Calculated properties

* K2AgTiF6 (space group Fm-3m): GGA-PBEsol (remark: doubtful: the average over energy may be far from the value at the Fermi level itself, and can even change the other way) electronic DOS in a window of about ±0.2 eV centered on the Fermi energy 1.012 states/eV per atom
* TaSiC2 (space group P63mc), +4.5% uniaxial strain along [1-100]: PW91 electronic DOS in a window of about ±0.2 eV centered on the Fermi energy 0.363 states/eV per atom
* niccolite (nickel arsenide), (0001) biaxial strain, ε = -2%: GGA-PBE electronic DOS in a window of about ±0.2 eV centered on the Fermi energy 0.538 states/eV per atom, ⟨σ_∥⟩ (tension positive) -4.412 GPa
* AlCu₂Mn Heusler alloy (space group Fm-3m): GGA-PBEsol electronic DOS in a window of about ±0.2 eV centered on the Fermi energy 0.340 states/eV per atom, average v_F 7.345 10⁵ m/s, spin polarisation near the Fermi level -1.03 %, largest on-site spin moment 3.320 μ_B; vs observed: ordered moment = 4 μB (Heusler, for Mn)
* chromium diselenide, 2D sheet, uniaxial strain of +4% in the sheet plane, transverse to the shortest primitive vector, no Poisson relaxation: LDA (VWN) electronic DOS in a window of about ±0.2 eV centered on the Fermi energy 0.836 states/eV per atom, spin polarisation near the Fermi level 87.41 %, largest on-site spin moment 2.337 μ_B
* CdH₆Zr (space group R-3m): GGA-PBEsol electronic DOS in a window of about ±0.2 eV centered on the Fermi energy 0.190 states/eV per atom
* V2O5 (space group Cmmm), on the lattice of Ta2O5: GGA-PBE electronic DOS in a window of about ±0.2 eV centered on the Fermi energy 0.356 states/eV per atom
* N₂TaW (space group Imm2): AM05 electronic DOS in a window of about ±0.2 eV centered on the Fermi energy 0.344 states/eV per atom, average v_F 5.536 10⁵ m/s
* manganese monosilicide (space group P2₁3), fixed MnGe cell: GGA-PBE electronic DOS in a window of about ±0.2 eV centered on the Fermi energy 0.535 states/eV per atom, spin polarisation near the Fermi level -14.51 %, largest on-site spin moment 2.138 μ_B; vs observed: unstrained MnSi (cubic B20, P213): ordered moment = 0.4 μB (for Mn, helimagnetic ordered state)
* Hf₂N₅W₃ (space group R-3m): GGA-PBE (remark: doubtful) electronic DOS in a window of about ±0.2 eV centered on the Fermi energy 0.499 states/eV per atom
* NbWMoS6 (space group Cm), +2% biaxial strain in the (100) plane: optB86b-vdW electronic DOS in a window of about ±0.2 eV centered on the Fermi energy 0.331 states/eV per atom
* rock-salt ZrC (space group Fm-3m): GGA-PBEsol electronic DOS in a window of about ±0.2 eV centered on the Fermi energy 0.154 states/eV per atom, average v_F 5.583 10⁵ m/s, isotropically averaged Drude plasma energy 3.207 eV, direction-averaged resistivity scaling figure of merit (ρ_0λ) 30.59 10⁻¹⁶ Ω m²
* HgMnSSe (space group P3m1), fixed HgZnSSe cell: WC (remark: doubtful) electronic DOS in a window of about ±0.2 eV centered on the Fermi energy 0.036 states/eV per atom, spin polarisation near the Fermi level 32.44 %
* ReTe₄W (space group P-6m2): rSCAN electronic DOS in a window of about ±0.2 eV centered on the Fermi energy 0.292 states/eV per atom, spin polarisation near the Fermi level 81.95 %, largest on-site spin moment 0.913 μ_B
* GePd₂Pt₄Si₂ (space group Immm), +1.5% [010] uniaxial strain: GGA-PBE electronic DOS in a window of about ±0.2 eV centered on the Fermi energy 0.305 states/eV per atom, E(ε) − E(0) 1.267 meV per atom, uniaxial stress (+ tensile, − compressive) 1.651 GPa
* Fe₃Sn (space group P6₃/mmc): revTPSS electronic DOS in a window of about ±0.2 eV centered on the Fermi energy 0.586 states/eV per atom, spin polarisation near the Fermi level -5.24 %, largest on-site spin moment 2.303 μ_B; vs observed: ordered moment = 2.2 μB (for Fe, saturation magnetisation)
* CoGe₂Mn₂Ru (space group P-6m2): LDA electronic DOS in a window of about ±0.2 eV centered on the Fermi energy 0.742 states/eV per atom, spin polarisation near the Fermi level 1.14 %, largest on-site spin moment 2.314 μ_B
* NiCoO2 (space group R-3m), on the lattice of PtCoO2: vdW-DF (remark: doubtful) electronic DOS in a window of about ±0.2 eV centered on the Fermi energy 0.743 states/eV per atom, spin polarisation near the Fermi level -46.74 %
* titanium monosilicide (space group Cmmm), (001) biaxial strain, ε = +3%: LAK electronic DOS in a window of about ±0.2 eV centered on the Fermi energy 0.558 states/eV per atom, ⟨σ_∥⟩ (tension positive) 5.997 GPa
* CdSn3S4 (space group P4mm): rev-vdW-DF2 (remark: doubtful) electronic DOS in a window of about ±0.2 eV centered on the Fermi energy 0.100 states/eV per atom
* C₃Si₃Sn₂Zr₂ (space group R3m), fixed Ge₂Si₃C₃Sn₂ cell: LDA electronic DOS in a window of about ±0.2 eV centered on the Fermi energy 0.353 states/eV per atom
* NiAs-type ScTe (space group P63/mmc), +3% biaxial strain in the (0001) plane, other dimensions held: SCAN electronic DOS in a window of about ±0.2 eV centered on the Fermi energy 0.716 states/eV per atom
* cubic lanthanum titanium trioxide, pressure: 4 GPa: GGA-PBEsol electronic DOS in a window of about ±0.2 eV centered on the Fermi energy 0.378 states/eV per atom
* BaSrRu2O6 (space group Amm2): GGA-PBEsol electronic DOS in a window of about ±0.2 eV centered on the Fermi energy 0.643 states/eV per atom
* CoAgAl2 (space group P4/mmm), at 6 GPa: TPSS electronic DOS in a window of about ±0.2 eV centered on the Fermi energy 0.278 states/eV per atom, average v_F 7.549 10⁵ m/s, spin polarisation near the Fermi level 22.61 %, largest on-site spin moment 0.545 μ_B
* ordered Hf₀.₅Zr₀.₅CuSi₂ (space group P4mm), (001) biaxial strain, ε = -1%: GGA-PBE electronic DOS in a window of about ±0.2 eV centered on the Fermi energy 0.384 states/eV per atom, E(ε) − E(0) 2.415 meV per atom, ⟨σ_∥⟩ (tension positive) -2.506 GPa
* ordered Hf₀.₂₅Ti₀.₇₅N (space group Cmmm): r²SCAN electronic DOS in a window of about ±0.2 eV centered on the Fermi energy 0.416 states/eV per atom
* CSi₇ (space group P-43m), +3% [001] uniaxial strain: GGA-PBEsol electronic DOS in a window of about ±0.2 eV centered on the Fermi energy 0.066 states/eV per atom
* NbSn2S5Se (space group P3m1): GGA-PBE electronic DOS in a window of about ±0.2 eV centered on the Fermi energy 0.288 states/eV per atom
* Ge₂MoNbSi₂ (space group F222), -2.25% [100] uniaxial strain: r²SCAN electronic DOS in a window of about ±0.2 eV centered on the Fermi energy 0.404 states/eV per atom, E(ε) − E(0) 8.042 meV per atom, uniaxial stress (+ tensile, − compressive) -7.776 GPa
* Zr2NCl (space group P-6m2), -1.2% biaxial strain in the (0001) plane: MS2 electronic DOS in a window of about ±0.2 eV centered on the Fermi energy 0.336 states/eV per atom, average v_F 4.341 10⁵ m/s
* O₄VW (space group I-4m2), F₂₂₂ before optimization: LAK electronic DOS in a window of about ±0.2 eV centered on the Fermi energy 0.385 states/eV per atom, spin polarisation near the Fermi level 84.93 %, largest on-site spin moment 2.130 μ_B